Computed values

Calculations on Ga3Al4BN8 (space group P3m1) with HSE06 yield a calculated direct band gap of 4.164 eV.

Calculations on AuLiRb2H6 (space group I4/mmm) (-1% uniaxial strain along [100]) with GLLB-SC yield a calculated direct band gap of 5.304 eV.

With PBEsol+D3(BJ), we obtain for C8H12N4 (space group P-1) (at 1 GPa) a calculated direct band gap of 2.953 eV.

Calculations on ZnAgCuSiSe2Te2 (space group C2) with HSE06 yield a calculated direct band gap of 0.968 eV.

Measurements on unstrained ZnGeAs2 (chalcopyrite, I-42d) find a band gap of 1.15 eV (300 K). With r²SCAN0, we obtain for chalcopyrite ZnGeAs2 (+1.6% uniaxial strain along [100]) a calculated direct band gap of 1.733 eV.

Calculations on Cd3Be2SSe4 (space group I-4m2) with PBEsol+D3(BJ) yield a calculated direct band gap of 0.878 eV.

With WC, we obtain for GaLuO3 (space group Pm-3m) a calculated direct band gap of 3.751 eV.

Calculations on C10H14MgN4O8 (space group P-1) (+1.5% biaxial strain in the (001) plane) with r²SCAN+D3(BJ)-ATM yield a calculated direct band gap of 3.576 eV.

Calculations on Cs2CdGeTe4 (space group I-42m) with GW (G₀W₀@PBEsol) yield a calculated direct band gap of 2.240 eV.

Calculations on O3-ScNaO2 (+2.25% shear strain between [0001] and [1-100]) with DD-RSH-CAM yield a calculated direct band gap of 8.149 eV and a median optical excitation energy of 12.12 eV.

With r²SCAN+rVV10, we obtain for a 2D slab of Ti4Se3Te5 (on the lattice of Zr4Se3Te5) (remark: doubtful: the gap is so narrow that the bands may be crossed or inverted) a calculated direct band gap of 0.062 eV.

With B3LYP, we obtain for Al4S4BrClI2 (space group P1) a calculated direct band gap of 3.273 eV.

Calculations on Ca5Se4Te (space group I4/m) with AM05 yield a calculated direct band gap of 2.354 eV.

With r²SCAN, we obtain for CdCaOS (space group P6_3mc) a calculated direct band gap of 2.226 eV.

Calculations on Na6Si2O7 (space group P2/c) (+2% biaxial strain in the (001) plane) with GW (G₀W₀@r²SCAN) yield a calculated direct band gap of 6.194 eV.

Calculations on AlAuS2 (space group P4_2/m) with GGA-PBEsol (remark: doubtful: it relaxed to a cell whose proportions differ from the given one's by over 8%) yield a calculated direct band gap of 3.397 eV.

With AM05, we obtain for La2SrSe2F4 (space group I4/mmm) a calculated direct band gap of 1.320 eV.

Calculations on AsNS2Cl6 (space group Immm) (on the lattice of SbNS2Cl6) with evGW0@r²SCAN yield a calculated direct band gap of 4.119 eV.

With HSE06, we obtain for Ruddlesden–Popper Zr2Ba3O7 a calculated direct band gap of 4.865 eV.

With r²SCAN, we obtain for Zn4Pb3S3Te4 (space group R3m) (on the lattice of Cd3Zn4S3Te4) a calculated direct band gap of 0.724 eV.

Calculations on MgRaPH (space group P3m1) with HSE06 yield a calculated direct band gap of 3.045 eV and a mh* (harmonic average over directions) of 0.763 mₑ.

With HSE06+D3, we obtain for C5FeO5 (space group C2/c) (at 6 GPa) a calculated direct band gap of 4.721 eV.

In experiments on N2 (Pa-3), the optical gap is 8.5 eV (film, 6 K, VUV absorption). With r²SCAN+D3(BJ), we obtain for N (space group Immm) a calculated direct band gap of 7.918 eV.

In experiments on TaLiO3 (R3c), the smallest direct gap is 4.9 eV (298 K). With SOGGA, we obtain for ferroelectric TaLiO3 (space group R3c) a calculated direct band gap of 3.785 eV.

Calculations on Bi2Ag2O2SSe (space group P4mm) with HSE06+D3 yield a calculated direct band gap of 1.547 eV.

Calculations on HfLi2K2S4 (space group C2/m) (on the lattice of K2Li2HfSe4) with GGA-PBEsol yield a calculated direct band gap of 1.608 eV.

Calculations on Pb3MgTeS2Se (space group P1) (at 0.5 GPa) with vdW-DF-cx yield a calculated direct band gap of 1.183 eV.

Calculations on ZrHf2S3Se3 (space group Cm) with SCAN0 yield a calculated direct band gap of 2.386 eV.

With GW (G₀W₀@r²SCAN), we obtain for BaLa2O4 (space group Cmcm) (-0.75% uniaxial strain along [100]) a calculated direct band gap of 3.952 eV.

Calculations on Zn6MgSe5Te2 (space group R3m) with HSE06 yield a calculated direct band gap of 1.268 eV.

With GGA-PBEsol, we obtain for cubic CsPbCl3 (space group Pm-3m) a calculated direct band gap of 1.828 eV.

With HSE06+D3, we obtain for C6H8N10O10 (space group P-1) (+0.5% biaxial strain in the (001) plane) a calculated direct band gap of 3.613 eV, an E(ε) − E(0) of -0.099 meV per atom and an average in-plane normal stress (+ tensile, − compressive) of 0.104 GPa.